{"compound": "CFC-13", "space_group": "Cmc2_1, no. 36", "system": "at a pressure of 4 GPa", "method": "MACE-MPA-0+D3(BJ) (machine-learned potential)", "atomic volume [Å³/atom]": 13}
{"compound": "Au3SbSr4", "space_group": "I4/mmm, no. 139", "system": "ε_biax = +2% in the (001) plane", "method": "HSE12s+SOC", "atomic volume [Å³/atom]": 30}
{"compound": "Al5Au3", "space_group": "Pmmm, no. 47", "method": "MS-PBEl", "atomic volume [Å³/atom]": 16}
{"compound": "CaYPTe", "space_group": "R3m", "method": "DFT (LDA)", "atomic volume [Å³/atom]": 26}
{"compound": "Bi2H2STe", "space_group": "P-3m1, no. 164", "method": "MS1", "atomic volume [Å³/atom]": 19}
{"compound": "Ga2GeO6Zn", "space_group": "R3, no. 146", "method": "SevenNet-l3i5+D3(BJ) (machine-learned potential)", "atomic volume [Å³/atom]": 10}
{"compound": "BiNaO6Pb2", "space_group": "C2/m, no. 12", "method": "hybrid DFT (HSE06)", "atomic volume [Å³/atom]": 17}
{"compound": "Cd4MgS4Te", "space_group": "R3m, no. 160", "method": "MACE-MPA-0 (machine-learned potential)", "atomic volume [Å³/atom]": 28}
{"compound": "Ga3In2N4Sb", "space_group": "Cm, no. 8", "method": "DFT-PBEsol", "atomic volume [Å³/atom]": 16}
{"compound": "CuO8Zn7", "space_group": "P4/mmm, no. 123", "system": "ε_biax = +1% in the (110) plane", "method": "DFT (r2SCAN)", "atomic volume [Å³/atom]": 10}
{"compound": "Si3TaTi2", "space_group": "Cmmm, no. 65", "method": "DFT-PBEsol", "atomic volume [Å³/atom]": 15}
{"compound": "CGeO4", "space_group": "I-4, no. 82", "method": "hybrid DFT (HSE06)", "atomic volume [Å³/atom]": 11}
{"compound": "AgInSSe2Sr", "space_group": "Cmcm, no. 63", "method": "DFT-PBEsol", "atomic volume [Å³/atom]": 23}
{"compound": "Al4Co2Fe", "space_group": "I4mm, no. 107", "method": "DFT-PBEsol", "atomic volume [Å³/atom]": 13}
{"compound": "Pb6S5Se", "space_group": "C2/m, no. 12", "system": "+1.6% [100] uniaxial strain", "method": "DFT-PBEsol", "atomic volume [Å³/atom]": 26}
{"compound": "RhRuTi6", "space_group": "I4/mmm, no. 139", "method": "MS-PBEl", "atomic volume [Å³/atom]": 16}
{"compound": "CNb2S2", "space_group": "R-3m, no. 166", "system": "-0.8% [11-20] uniaxial strain", "method": "rev-vdW-DF2", "atomic volume [Å³/atom]": 16, "experiment": "unstrained CNb2S2 (R-3m): volume = 15.76 Å³/atom (diffraction)"}
{"compound": "Ag2AuNi", "space_group": "P4/mmm, no. 123", "system": "at a pressure of 4.5 GPa", "method": "PET-OMAD-S (machine-learned potential)", "atomic volume [Å³/atom]": 15}
{"compound": "SeTe", "space_group": "C2/m, no. 12", "system": "ε_biax = +1% in the (001) plane", "method": "r²SCAN+D3(BJ)", "atomic volume [Å³/atom]": 31}
{"compound": "H2ILi", "space_group": "P2_1/m, no. 11", "system": "ε_biax = -0.75% in the (001) plane", "method": "r²SCAN+D3(BJ)", "atomic volume [Å³/atom]": 19}
{"compound": "C8H7BrO2", "space_group": "P-1, no. 2", "system": "at a pressure of 8 GPa", "method": "r²SCAN+D4", "atomic volume [Å³/atom]": 8, "experiment": "C8H7BrO2 (P-1) at ambient pressure: volume = 10.70 Å³/atom (173 K, diffraction)"}
{"compound": "Ba2CdIn6", "space_group": "P-3m1, no. 164", "method": "MACE-MPA-0 (machine-learned potential)", "atomic volume [Å³/atom]": 30}
{"compound": "RbCdSbCl6", "space_group": "P312", "system": "+2.4% biaxial strain in the (0001) plane", "method": "DFT (r2SCAN)", "atomic volume [Å³/atom]": 33}
{"compound": "lutetium monotelluride", "space_group": "P-6m2, no. 187", "method": "DFT (r2SCAN)", "atomic volume [Å³/atom]": 28, "experiment": "LuTe (Fm-3m): volume = 26.48 Å³/atom (diffraction)"}
{"compound": "AgGe2Hf", "space_group": "P4/nmm, no. 129", "method": "AM05", "atomic volume [Å³/atom]": 17}
{"compound": "TaCu", "space_group": "Pm-3m", "method": "PET-OMat-S (machine-learned potential)", "atomic volume [Å³/atom]": 15}
{"compound": "GaHf4N2Zn", "space_group": "P-6m2, no. 187", "system": "+2% [11-20] uniaxial strain", "method": "DFT (r2SCAN)", "atomic volume [Å³/atom]": 15}
{"compound": "AgN4NaTa2", "space_group": "C2, no. 5", "system": "I-4-ordered", "method": "PET-OMAD-S (machine-learned potential)", "atomic volume [Å³/atom]": 15}
{"compound": "CoFe4Mn2Ni5", "space_group": "Pmm2, no. 25", "system": "+0.5% [010] uniaxial strain", "method": "MEAM (force field)", "atomic volume [Å³/atom]": 12}
{"compound": "Ba2O9PbZr3", "space_group": "C2, no. 5", "system": "ε_biax = +1.2% in the (100) plane", "method": "DFT (r2SCAN)", "atomic volume [Å³/atom]": 15}
{"compound": "CaGa6Pt", "space_group": "P4/mmm, no. 123", "system": "ε_biax = -0.5% in the (001) plane", "method": "DFT-PBEsol", "atomic volume [Å³/atom]": 19}
{"compound": "Hf3In3V2", "space_group": "Immm, no. 71", "method": "HSE03", "atomic volume [Å³/atom]": 19}